DFT results

HgInPTe [R3m]
functional: r²SCAN
lowest optical phonon at the zone centre (negative if imaginary): 27.08 cm⁻¹

HP3-silicon disulfide, under biaxial strain of -0.8% in the (001) plane
functional: LDA
volume: 20.3 Å³ per atom
experiment: unstrained SiS2 (I-42d): volume 21.34 Å³/atom (diffraction)

ordered Zn$_{0.5}$Cd$_{0.5}$N$_6$ [P1]
functional: GGA-PBEsol
static dielectric constant: 5.8

Ga$_2$InB$_2$P$_5$ [Cm]
functional: r²SCAN
volume: 17.4 Å³ per atom

Cd$_3$InGa$_8$ intermetallic [P-4m2]
functional: GGA-PBEsol
density of states within about 0.4 eV of the Fermi level: 0.388 states/eV per atom
highest zone-centre vibration of the computed cell: 227.2 cm⁻¹

VRh intermetallic [Cmmm], uniaxially strained by +1.6% along [001], zero transverse strain
functional: GGA-PBEsol
density of states within about 0.2 eV of the Fermi level: 0.836 states/eV per atom
mean Fermi velocity: 2.598 10⁵ m/s
energy relative to the unstrained cell: 4.287 meV/atom
uniaxial stress, positive in tension: 6.409 GPa

PNSe [P3$_2$]
functional: HSE
calculated smallest direct gap: 2.877 eV
hole mass (harmonic mean over directions): 0.841 m_e

2H-tin(IV) sulfide [P-3m1]
functional: vdW-DF3-opt1
calculated smallest direct gap: 1.438 eV
experiment: smallest direct gap 2.88 eV (CdI2 type, single crystal, forbidden direct transitions, optical absorption)

WTaMo4 [Cmmm]
functional: HSE
volume: 15.8 Å³ per atom

vanadium molybdenum silicide VMoSi$_4$ [C2/m]
functional: r²SCAN
volume: 13.0 Å³ per atom

AlB2-type BaGa$_2$ [P6/mmm]
functional: r²SCAN
density of states within about 0.2 eV of the Fermi level: 0.559 states/eV per atom
mean Fermi velocity: 3.373 10⁵ m/s

MgSnPSb [I212121]
functional: r²SCAN
calculated band gap: 0.81 eV

cadmium tin zinc telluride CdSnZn$_2$Te$_4$ [I-4], -0.75% [001] uniaxial strain
functional: evGW@r2SCAN
calculated band gap: 1.17 eV

Cs$_4$RbCuO$_2$Te [P4/mmm], under +1.12% shear between [110] and [001]
functional: r²SCAN
lowest optical phonon at the zone centre (negative if imaginary): 28.94 cm⁻¹

Y3Sc2InN6 [C2/m]
functional: MACE-MPA-0 (machine-learned potential)
shear modulus (Hill average): 116.2 GPa
Young's modulus (Hill average): 283.5 GPa
Poisson's ratio (Hill average): 0.220
longitudinal speed of sound in a polycrystal: 7.515 km/s
transverse speed of sound in a polycrystal: 4.503 km/s
elastic Debye temperature: 624.2 K

AlB2N3 [P-4m2], +1% biaxial strain in the (001) plane
functional: OFR2
volume: 7.5 Å³ per atom

Ca6MgCd3Al2 [I4mm]
functional: HSE03
volume: 28.2 Å³ per atom

Rb$_2$VCl$_3$F [Immm], +0.8% [001] uniaxial strain
functional: GGA-PBEsol
remark: not the ground state; without LO-TO splitting
highest zone-center phonon: 342 cm⁻¹

zirconium cobalt germanide ZrCoGe [P4/nmm]
functional: BEEF-vdW
density of states within about 0.2 eV of the Fermi level: 0.881 states/eV per atom

VTiS3Se [P3m1]
functional: rVV10
density: 3.895 g/cm³
mean distance to the nearest neighbour: 2.434 Å
lattice constant a: 3.398 Å
lattice constant c: 11.68 Å
mean distance from the Ti site to its 6 nearest neighbours: 2.435 Å

CuAgZnSnSe4 [I-4]
functional: PET-OMat-S (machine-learned potential)
volume: 25.5 Å³ per atom

InBN$_2$ [P-4m2]
functional: GGA-PBEsol
electron effective mass: 0.16 electron masses

Cu$_6$SnWSe$_7$S [R3m]
functional: GGA-PBEsol
shear modulus (Hill average): 22.09 GPa
Young's modulus (Hill average): 58.68 GPa
highest zone-centre vibration of the computed cell: 297.8 cm⁻¹
energy of mixing from Cu6SnWSe8 and Cu6SnWS8 in the F-43m structure: 5.287 meV/atom
Poisson's ratio (Hill average): 0.328
longitudinal speed of sound in a polycrystal: 3.748 km/s

Sr2AsBr [R-3m], +3.6% equibiaxial strain in (0001)
functional: r²SCAN
static dielectric constant: 13.1

LiSnBi intermetallic [R-3m]
functional: r²SCAN
volume: 27.8 Å³ per atom

tetragonal TlInTe2 [I4/mcm], at 1.5 GPa
functional: r²SCAN
remark: without LO-TO splitting
highest zone-center phonon: 192 cm⁻¹

francium scandium telluride FrScTe$_2$ [P6$_3$/mmc]
functional: GGA-PBEsol
elastic constant C13: 20.93 GPa
elastic constant C33: 66.76 GPa
elastic constant C44: 21.03 GPa
Poisson's ratio (Hill average): 0.260
longitudinal speed of sound in a polycrystal: 3.022 km/s
transverse speed of sound in a polycrystal: 1.720 km/s

ScHAt2 [P63/mmc]
functional: PET-MAD-S 1.6+D3(BJ) (machine-learned potential)
formation energy: -1.04 eV per atom

CrCo2Al [Fm-3m], +1% biaxial strain in the (001) plane
functional: r²SCAN
magnetic moment: 0.75 μB per atom
experiment: unstrained CrCo2Al (Fm-3m): saturation moment per atom 0.388 μB

ordered PdTeSe$_{0.5}$S$_{0.5}$ [Pm]
functional: LDA
formation energy: -0.39 eV per atom

TaTi$_2$SiC$_4$ [P3m1], -1.6% [0001] uniaxial strain
functional: r²SCAN
density of states within about 0.2 eV of the Fermi level: 0.256 states/eV per atom
energy relative to the unstrained cell: 2.197 meV/atom
uniaxial stress, positive in tension: -3.438 GPa

MgHfGeO$_5$ [Cmc2$_1$]
functional: GGA-PBEsol
shear modulus (Hill average): 67.47 GPa
Young's modulus (Hill average): 177.1 GPa
highest zone-centre vibration of the computed cell: 756.0 cm⁻¹
energy of mixing from MgGe2O5 and MgHf2O5 in the Cmcm structure: 35.20 meV/atom
Poisson's ratio (Hill average): 0.312
longitudinal speed of sound in a polycrystal: 6.341 km/s